Simulation summary

ScPdNiGa in F-43m, cubic was studied in DFT-PBEsol, where its mean atomic volume equals 14.5 Å3/atom.

AgCuCdGeS4 in I-4, tetragonal was studied in DFT-PBEsol, where its mean atomic volume equals 20.7 Å3/atom.

CoSn2 in I4/mcm, tetragonal was studied in vdW-DF3-opt2, where its mean atomic volume equals 18.2 Å3/atom. In the lab, it shows a volume of 18.42 Å³/atom (diffraction).

Within r²SCAN+D3(BJ), Na2PtBr6 in R-3, rhombohedral is found to have a mean atomic volume of 27.6 Å3/atom.